| formula | space group | case | theory | remark | result | expt. |
|---|---|---|---|---|---|---|
| monoclinic HfTe₆VZr | Cm | 2D sheet, 1L | PBE+D3(BJ) | - | net moment 0.19 μB/atom | - |
| orthorhombic GeNiPtSi (010) | Pmc2₁ | film thickness 11.8 Å | MACE-MPA-0 (machine-learned potential) | - | surface energy 1.46 J/m2 | - |
| halite (ClNa) | - | (110) face, film thickness 7.9 Å | DFT (PBEsol) | - | ionization energy 6.30 eV | ClNa (Fm-3m): ionisation energy 9 eV |
| hexagonal ordered Ge₁.₅Si₁.₅N₄ | P-6 | - | hybrid DFT (HSE06) | - | calculated widest gap near the Fermi level 4.684 eV; calculated gap between filled and empty levels 4.684 eV | - |
| monoclinic Ge₂SnTe₃ (010) | Cm | film thickness 6.4 Å | DFT (PBEsol) | - | mean distance to the nearest neighbour 2.722 Å; distance between the film's outermost nuclei 4.452 Å; shortest distance between two atoms 2.564 Å | - |
| hexagonal SSeTi | P6₃mc | 2D sheet, 3-layer | optB88-vdW | - | density of states within about 0.2 eV of the Fermi level 0.190 states/eV per atom | - |
| BaSrGa3Al | P3m1 | Na substituting for Sr, 1 in 4 | PET-OMat-S (machine-learned potential) | - | substitution energy 1.28 eV | - |
| tetragonal ordered Sn₀.₇₅Ge₀.₂₅O | I4mm | 2D sheet, 1L | HSE06@PBE | - | calculated band gap 3.76 eV | - |
| cubic Cl₆CsRbSn | F-43m | - | DFT (r2SCAN) | - | shear modulus (Hill average) 7.05 GPa; Young's modulus (Hill average) 17.86 GPa; highest zone-centre vibration of the computed cell 302.3 cm⁻¹; energy of mixing from Cs2SnCl6 and Rb2SnCl6 in the Fm-3m structure 2.391 meV/atom; Poisson's ratio (Hill average) 0.266; longitudinal speed of sound in a polycrystal 2.588 km/s | - |
| hexagonal Ag₃Cd (0001) | P6₃/mmc | film thickness 9.5 Å | DFT (PBEsol) | - | mean distance to the nearest neighbour 2.884 Å; distance between the film's outermost nuclei 7.335 Å; shortest distance between two atoms 2.878 Å | - |
| monoclinic BInN₄Sc₂ (010) | Cm | film thickness 5.2 Å | DFT (PBEsol) | doubtful: the cells may differ in a second way, such as a distortion that only some of them made, so their differences needn't come from the stated change | ionization energy 3.97 eV | - |
| cubic MgO | Fm-3m | - | PET-OMat-S (machine-learned potential) | - | volume 9.6 Å³/atom | volume 9.28 Å³/atom (77 K, diffraction) |